{"formula": "Pb3Si5", "sg": "Pmm2", "xc": "DFT (r2SCAN)", "theoretical band gap [eV]": 0.00}
{"formula": "PtSi3C3Sn", "sg": "Pm", "xc": "PET-OMAD-S (machine-learned potential)", "formation energy [eV per atom]": 0.16}
{"formula": "NiAl2Cu3O6", "sg": "C2/m", "xc": "DFT (PBEsol)", "remark": "doubtful: it relaxed to a cell whose proportions differ from the given one's by over 8%", "energy of mixing from CuNiO2 and CuAlO2 in the R-3m structure [meV/atom]": 4.338, "Poisson's ratio (Hill average)": 0.379, "longitudinal speed of sound in a polycrystal [km/s]": 6.628, "transverse speed of sound in a polycrystal [km/s]": 2.929, "elastic Debye temperature [K]": 457.3}
{"formula": "NiCuGa2", "sg": "I-4m2", "xc": "PET-OMat-S (machine-learned potential)", "lowest optical phonon at the zone centre (negative if imaginary) [cm⁻¹]": 106.4}
{"formula": "AlZn7", "sg": "Fm-3m", "xc": "PET-MAD-S 1.6 (machine-learned potential)", "shear modulus (Hill average) [GPa]": 16.74, "Young's modulus (Hill average) [GPa]": 46.65, "elastic constant C11 [GPa]": 134.3, "elastic constant C12 [GPa]": 42.19, "elastic constant C44 [GPa]": 7.13, "Poisson's ratio (Hill average)": 0.393}
{"formula": "ordered ZnSn0.75Ge0.25N2", "sg": "P1", "xc": "HSE12s", "lowest optical phonon at the zone centre (negative if imaginary) [cm⁻¹]": 112.1}
{"formula": "ZnPbO2", "sg": "Pnma", "case": "under 8 GPa pressure", "xc": "DFT (r2SCAN)", "remark": "without LO-TO splitting", "highest zone-center phonon [cm⁻¹]": 560}
{"formula": "α-Bi2SeO5", "case": "+0.8% (100) biaxial strain", "xc": "RS-DDH", "theoretical smallest direct gap [eV]": 4.558}
{"formula": "Ti2CaO4", "sg": "Cmcm", "xc": "DFT (PBEsol)", "theoretical band gap [eV]": 0.00}
{"formula": "scheelite-type hafnium germanate", "case": "+2.4% (001) biaxial strain", "experiment": "unstrained HfGeO4 (I41/a): volume = 10.34 Å³/atom (diffraction)", "xc": "SevenNet-l3i5 (machine-learned potential)", "volume [Å³ per atom]": 10.8}
{"formula": "Al4Ir5Nb", "sg": "P4/mmm", "xc": "BEEF-vdW", "density of states within about 0.2 eV of the Fermi level [states/eV per atom]": 0.214}
{"formula": "BClBrI", "sg": "P2_1/m", "case": "under 3 GPa pressure", "xc": "HSE06+D3", "theoretical band gap [eV]": 3.96}